Computed values

| Crystal | experiment | Method | Spin moment of Fe [μB] |
|---|---|---|---|
| cubanite (CuFe2S3) | ordered moment 3.2 μB (orthorhombic cubanite, single crystal, for Fe, neutron diffraction) | RPBE | 2.94 |